Simulation summary

cubic Mg3NSb (Pm-3m), at p = 5 GPa by PBEsol (remark: doubtful) -> mean electronic dielectric constant ε∞ 15.25, static refractive index n(0) averaged over directions 3.905
Ta3AlC2 MAX phase, uniaxial strain ∥ [0001]: +1.5%, transverse dimensions constant by PBEsol -> electronic DOS in a window of about ±0.4 eV centered on the Fermi energy 0.192 states/eV per atom, E(ε) − E(0) 3.513 meV atom⁻¹, longitudinal stress in uniaxial tension (+) or compression (−) 5.692 GPa
orthorhombic Mg3Te2Se (Immm) by r²SCAN (remark: without LO-TO splitting) -> highest-frequency Γ mode without LO–TO splitting 228 1/cm
half-Heusler NbIrGe (F-43m) by PBEsol -> frequency of the lowest Γ-point optical mode (negative values denote imaginary frequencies) 200.0 1/cm, lattice thermal conductivity at 300 K, averaged over x, y and z 31.34 W/m-K, Tr(κL)/3 at 300 K with zero isotopic mass variance 32.95 W/m-K
Ti4CuAlN2 (P-6m2) by PBEsol+DMFT -> long-time d-shell moment in the paramagnet (maximum over sites) 0.091 μB, largest unscreened (instantaneous) d-shell local moment 1.556 μB, quasiparticle mass renormalisation 1.155
rhombohedral Pb2ScNbO6 (R-3) by r²SCAN -> calculated direct gap Eg,dir 3.061 eV [measured: Pb2ScNbO6 (alloy, Pm-3m): band gap 3.2 eV (optical absorption edge)]
NaPt2Te3 (R-3m) by r²SCAN0 -> calculated direct gap Eg,dir 1.490 eV
hexagonal CdSe (P63/mmc) by PET-OMat-S (machine-learned potential) -> energy relative to zinc blende 178.2 meV atom⁻¹
cubic ZrTiZn4 (F-43m) by r²SCAN+rVV10 -> heat of formation -0.34 eV atom⁻¹
MgSiO3 ilmenite, [11-20]–[0001] shear strain: +2.25% by MACE-MPA-0 (machine-learned potential) -> E(ε) − E(0) 1.343 meV atom⁻¹, σ_shear 2.111 GPa
tetragonal YAg2Zn2 (I4/mmm), +2.4% biaxial strain parallel to (110) by LDA -> electronic DOS in a window of about ±0.2 eV centered on the Fermi energy 0.557 states/eV per atom
cubic MgZrIrAl (F-43m), lattice parameters set to MgZrIrIn values by HSEsol -> calculated band gap 1.18 eV
tetragonal Ba2IrAuN (P4/mmm) by optB88-vdW -> atomic volume 25.1 A^3/atom
Sc2Si2O7 (P21/c) by r²SCAN -> average nearest-neighbor distance at the 6-coordinate Sc site 2.128 Å
chalcopyrite MgSnP2 by PBEsol -> atomic volume 24.8 A^3/atom
monoclinic PS (C2/c), at p = 4 GPa by r²SCAN+D3(BJ) (remark: without LO-TO splitting) -> highest-frequency Γ mode without LO–TO splitting 481 1/cm
tetragonal Ca4BiTeSBr (I-4m2) by MS1 -> atomic volume 30.5 A^3/atom
LiCu3 (Pmm2), on the lattice of PdCu3 by rMS-RPBEl -> electronic DOS in a window of about ±0.2 eV centered on the Fermi energy 0.309 states/eV per atom
monoclinic Cd3In3P3SeS2 (Cm) by r²SCAN+D3(BJ)-ATM -> heat of formation -0.58 eV atom⁻¹
trigonal MgZn2Sb2 (P-3m1) by TM -> atomic volume 22.6 A^3/atom
orthorhombic LaPdZn2Al (Imm2) by HSE06 -> calculated band gap 0.00 eV
hexagonal Ti6Al2As (P-62m), lattice parameters set to Ti6Ga2As values by PBEsol -> electronic DOS in a window of about ±0.2 eV centered on the Fermi energy 0.869 states/eV per atom
trigonal Pb2CGe (P3m1) by PBEsol -> heat of formation 1.05 eV atom⁻¹
trigonal Cd4Zn2Se5Te (P3m1), at p = 0.5 GPa by WC -> calculated band gap 0.00 eV
tetragonal Y2PtIn (P4/mmm) by HSE06 -> electronic DOS in a window of about ±0.2 eV centered on the Fermi energy 0.458 states/eV per atom
W3Fe (R-3m) by EAM (force field) -> bulk modulus B0 255 GPa
monoclinic Sn3SiO8 (C2) by PBEsol -> heat of formation -1.68 eV atom⁻¹
tetragonal K2MgCdBi2 (P-4m2) by r²SCAN -> electron effective mass m* 0.06 m_0
cubic CeSn3O8 (Pm-3m) by optPBE-vdW (remark: doubtful: the gap is so narrow that the bands may be inverted) -> electron effective mass m* 0.15 m_0
orthorhombic Y2Ag2ZnHgGa4 (C222) by PBEsol -> bulk modulus B0 91 GPa
tetragonal CaNi4AsP2 (P4/mmm) by MS-B86bl -> calculated band gap 0.00 eV
monoclinic NaSr2LaSe4 (P2/m), -1.5% equibiaxial strain in (001), other strain components zero by HSE06 -> calculated direct gap Eg,dir 2.209 eV